crystal & symmetry & case & experiment & functional & remark & result \\
\hline
Ca$_3$OZn & No. 221 & - & - & DFT (r2SCAN) & - & lattice parameter along the a axis 4.803 Å; ρ 3.021 g/cm³; mean nearest-neighbour (NN) spacing 2.601 Å; shortest O–neighbor distance in the first coordination shell 2.402 Å; distance from O to its farthest first-shell neighbor 2.402 Å \\
hcp Ni & P63/mmc & -3% biaxial strain in the (10-10) plane, other dimensions held & - & DFT (PBEsol) & without LO-TO splitting & top zone-centre optical mode 357 cm^-1 \\
cubic Na$_3$SbSe$_4$ & - & at 6 GPa & - & DFT (PBEsol) & - & wavenumber of the lowest-lying optical phonon at the Brillouin zone centre (negative if imaginary) 67.46 cm^-1; optical birefringence (extraordinary minus ordinary) 0.000 \\
C$_4$CrSiTi$_2$ & No. 156 & on the lattice of WTi2SiC4 & - & SCAN & - & calculated bandgap energy 0.00 eV \\
Au$_3$NbTe$_4$ & No. 215 & - & - & B3PW91 & - & calculated bandgap energy 1.99 eV \\
Fe3Se4 & Fd-3m & - & Fe3Se4 (C2/m): volume 17.70 Å³/atom (diffraction) & DFT (PBEsol) & not the ground state & mean atomic volume 16.8 Å3/atom \\
WMo3Se8 & P-6m2 & -2% biaxial strain in the (0001) plane & - & M06-SX & - & calculated bandgap energy 1.63 eV \\
CdI2-type Te$_2$V & - & - & Te2V (C2/m): volume 24.47 Å³/atom (diffraction) & r2SCAN+rVV10 & - & mean atomic volume 26.0 Å3/atom \\
Rh3Ag2Cu2 & I4mm & - & - & SevenNet-0 (machine-learned potential) & - & formation enthalpy 0.13 eV per atom \\
C$_4$MoSiTi$_2$ & No. 156 & - & - & MACE-MPA-0 (machine-learned potential) & - & c$_{44}$ 45.32 GPa; Hill-averaged Poisson ratio 0.337; longitudinal sound speed in the polycrystalline material 7.099 km/s; transverse elastic wave velocity in the polycrystal 3.521 km/s; θ$_D$^el 508.2 K \\
Al$_3$Mo$_3$NbTi & No. 25 & +4.5% shear strain between [100] and [001] & - & DFT (r2SCAN) & - & density of electronic states g(E) within roughly 0.2 eV on either side of the Fermi level 0.621 states/eV per atom; strain energy per atom 13.04 meV/atom; σ$_{shear}$ 5.860 GPa \\
MnPdPt$_3$ & No. 44 & - & - & PBEsol+DMFT & not the ground state & largest screened d-shell local moment in the paramagnetic phase 3.829 Bohr magnetons; max. d-shell μ$_{inst}$ 3.950 Bohr magnetons \\